| crystal | space group | system | theory | remark | result | measured |
|---|---|---|---|---|---|---|
| AlB3PAs3 | #6 | - | optPBE-vdW | - | electronic DOS in a window of about ±0.4 eV centered on the Fermi energy 0.042 states/eV per atom | - |
| NaScP2S6 | #43 | substitutional germanium on the phosphorus site (Ge_{P}), x_Ge = 25% | DFT-LDA | doubtful | net magnetic moment of the simulation cell (spin only) 0.280 Bohr magnetons; largest atomic spin magnetic moment 0.031 Bohr magnetons | - |
| In4GaAs5 | #82 | - | PET-MAD-S 1.6 (machine-learned potential) | without LO-TO splitting | highest phonon wavenumber at q = 0 (without LO–TO splitting) 233 cm-1 | In0.8Ga0.2As (alloy, F-43m): highest zone-centre phonon = 250 cm⁻¹ (far-infrared reflectivity) |
| In3Ga2P5 | #44 | (100) slab, 8.0 Å slab | DFT (PBEsol) | - | theoretical band-gap energy 1.1 eV | - |
| K2HSBr | #11 | - | r2SCAN meta-GGA | doubtful | directionally averaged hole effective mass (harmonic mean) 1.985 m0 | - |
| Mo4STe7 | #1 | neutral tellurium vacancy (V_{Te}) (site 7 of 7), supercell size: 24 atoms, reference: pure elements | r2SCAN+rVV10+SOC | doubtful: it includes the strain energy of another functional's geometry | energy of formation 2.8 eV | - |
| HfIrAl2 | #63 | (010) slab, 19.1 Å slab | DFT (PBEsol) | - | vacuum work function 3.7 eV | - |
| Sc3Sn | #221 | - | DFT-LDA | - | electronic DOS in a window of about ±0.2 eV centered on the Fermi energy 1.930 states/eV per atom; mean Fermi speed 1.944 10⁵ m/s | - |
| xenotime-type scandium arsenate | - | substitutional silicon on the arsenic site (Si_{As}), x_Si = 16.7% | DFT (PBEsol) | - | net magnetic moment of the simulation cell (spin only) 1 Bohr magnetons; largest atomic spin magnetic moment 0.153 Bohr magnetons | - |
| AgF2 | Pbcn | - | DFT (PBEsol) | - | volume per atom 14 Å^3/atom | AgF2 (Pbca): volume = 13.59 Å³/atom (diffraction) |
| Hf4TaSe10 | #164 | substitutional arsenic on the selenium site (As_{Se}) (site 1 of 5), 1/40 substitution | optB88-vdW | doubtful: it includes the strain energy of another functional's geometry | substitutional energy 2.0 eV | - |
| BiSb3Si6S18 | #143 | - | DFT (PBEsol) | - | heat of formation -0.4 eV/atom | - |
| Pt4Au4MgAg7 | #160 | - | MACE-MPA-0 (machine-learned potential) | - | heat of formation -0.1 eV/atom | - |
| Fe3Pt2Ni2 | #2 | - | DFT (PBEsol) | - | volume per atom 12 Å^3/atom | - |
| Cd2HgZnS4 | Pmm2 | neutral Cd vacancy, 32-atom cell, from the pure elements | r2SCAN meta-GGA | - | energy of formation 4.2 eV | - |
| SrMnBi2 | #5 | neutral bismuth vacancy (V_{Bi}) (8-fold site), supercell size: 32 atoms | HSE06 hybrid DFT | doubtful | theoretical widest DOS gap near the Fermi level EF 0.451 eV; theoretical gap between the highest occupied and lowest unoccupied levels 0.451 eV; net magnetic moment of the simulation cell (spin only) 1 Bohr magnetons | - |